formula & space group & system & expt. & method & remark & highest optical phonon frequency at Γ [1/cm] \\
\hline
orthorhombic Hf-Zr-Nb-W compound HfZrNb$_2$W$_2$ & #51 & - & - & PET-OMAD-S (machine-learned potential) & without LO-TO splitting & 292 \\
trigonal As1 Ga3 P2 & #156 & at the lattice parameters of In$_3$P$_2$As & - & SevenNet-l3i5 (machine-learned potential) & without LO-TO splitting & 273 \\
InAlO3 & P63/mmc & -0.5% biaxial strain in the (0001) plane & - & DFT-PBEsol & without LO-TO splitting & 757 \\
hexagonal close-packed rhenium & - & (11$\bar{2}$0) biaxial strain, ε = +1% & - & DFT-PBE & without LO-TO splitting & 113 \\
PbHgSe2 & P3m1 & - & - & PET-OMat-S+D3(BJ) (machine-learned potential) & without LO-TO splitting & 168 \\
orthorhombic Pb$_2$ZrTiO$_6$ (PZT 50/50) & #38 & - & - & DFT-r2SCAN & without LO-TO splitting & 802 \\
cubic BaSe (barium selenide) & #225 & at the lattice parameters of SrSe & unstrained BaSe (Fm-3m): highest zone-centre phonon 100 cm⁻¹ (infrared reflection TO mode) & DFT-r2SCAN & without LO-TO splitting & 148 \\
MoS$_2$ (molybdenum(IV) sulfide) & - & free-standing 2D crystal, uniaxial ε = +3% along the shortest lattice translation & - & RPBE & without LO-TO splitting & 446 \\
cubic C1 Ge3 Ti4 & #215 & - & - & PET-MAD-S 1.6 (machine-learned potential) & without LO-TO splitting & 590 \\
trigonal Al2 As1 Sb1 & #156 & uniaxial [1$\bar{1}$00] strain of +2% & - & DFT-r2SCAN & without LO-TO splitting & 364 \\
cubic InN (indium(III) nitride) & #216 & -4.5% biaxial strain parallel to (001), zero out-of-plane strain & InN (F-43m): highest zone-centre phonon 457 cm⁻¹ (film, Raman scattering) & DFT-PBE & without LO-TO splitting & 516 \\
RhAl2 & Fm-3m & - & - & DFT-PBEsol & without LO-TO splitting & 311 \\